First-principles data

NiAs-type CrSb (space group P63/mmc); DFT-PBEsol; a-axis resistivity at room temperature: 32 uOhm cm; c-axis resistivity at room temperature: 45 uOhm cm [lab value: resistivity = 52.7 μΩ cm (single crystal, in the basal plane, 300 K, AC four-point), resistivity = 57 μΩ cm (300 K)]
Hf3Si2 (space group P4/mbm); DFT-r2SCAN; a-axis resistivity at room temperature: 39 uOhm cm; c-axis resistivity at room temperature: 30 uOhm cm
Nb4AlC3 (space group P63/mmc); DFT-r2SCAN; a-axis resistivity at room temperature: 34 uOhm cm; c-axis resistivity at room temperature: 84 uOhm cm [lab value: resistivity = 120 μΩ cm (ceramic, in the basal plane, 298 K, highly oriented (textured) sample), resistivity = 200 μΩ cm (ceramic, along c, 298 K, highly oriented (textured) sample)]
YNi$_{3}$Ga$_{2}$ (space group No. 191); DFT-r2SCAN; a-axis resistivity at room temperature: 81 uOhm cm; c-axis resistivity at room temperature: 9.0 uOhm cm
HfRh$_{4}$Zn$_{2}$Al (space group No. 123); DFT-r2SCAN; a-axis resistivity at room temperature: 8.1 uOhm cm; c-axis resistivity at room temperature: 6.9 uOhm cm
La$_{2}$RhIrB$_{2}$N$_{2}$ (space group No. 115); PBEsol + spin-orbit coupling; a-axis resistivity at room temperature: 22 uOhm cm; c-axis resistivity at room temperature: 24 uOhm cm
NiAs-type platinum monobismuthide; DFT-r2SCAN; a-axis resistivity at room temperature: 10 uOhm cm; c-axis resistivity at room temperature: 16 uOhm cm
La3Pd3Ge (space group Imm2); DFT-r2SCAN; a-axis resistivity at room temperature: 61 uOhm cm; ρ$_{b}$(300 K): 60 uOhm cm; c-axis resistivity at room temperature: 130 uOhm cm